Computed values

DFT-HSE06 predicts that a (110) slab of Ag2Ta3 (with a thickness of about 7 Å) has a calculated band gap of 0.00 eV.
BEEF-vdW gives Ti6Sn2O (Fm-3m) a calculated band gap of 0.00 eV.
DFT-PBEsol gives the (0 0 1) surface plane of tetragonal InAuTe2 (I-42m) (20.7-Å-thick slab) a calculated band gap of 1.26 eV.
DFT-HSE06 predicts that tetragonal Pd2BaSb2 (P4/nmm) has a calculated band gap of 0.00 eV.
Experiment gives bulk CoPS (pyrite-type derivative, tetragonal) a band gap of 0.4 eV (298 K). DFT-HSE06 predicts that the (0 1 0) surface plane of monoclinic CoPS (cobalt phosphosulphide) (P21/c) (10.7-Å-thick slab) has a calculated band gap of 1.02 eV.
DFT (LDA) predicts that orthorhombic VTi3 (Cmcm) has a calculated band gap of 0.00 eV.
As measured, bulk SnHgCu2S4 (I-42m) has a band gap of 0.9 eV (powder, diffuse reflectance). DFT-HSE06 predicts that the (1 1 0) surface plane of orthorhombic SnHgCu2S4 (Pmn21) (10.1-Å-thick slab) has a calculated band gap of 1.33 eV.
Measurements on bulk SnIn (phase not stated) find a band gap of 0 eV (a metal, no gap). rVV10 predicts that the (1 1 0) surface plane of tetragonal SnIn (I41/amd) (8.6-Å-thick slab) has a calculated band gap of 0.00 eV.
DFT-PBEsol predicts that the (1 0 0) surface plane of tetragonal Sn2Au2Ba (P4/nmm) (4.8-Å-thick slab) has a calculated band gap of 0.00 eV.
DFT-PBEsol predicts that the (1 1 0) surface plane of cubic ZnCa (Pm-3m) (20.4-Å-thick slab) has a calculated band gap of 0.00 eV.
HISS gives Pb2CdO2I2 (C2/m) a calculated band gap of 3.37 eV.
DFT-HSE06 gives the (11-20) surface plane of hexagonal CoIr (P-6m2) (6.6-Å-thick slab) a calculated band gap of 0.00 eV.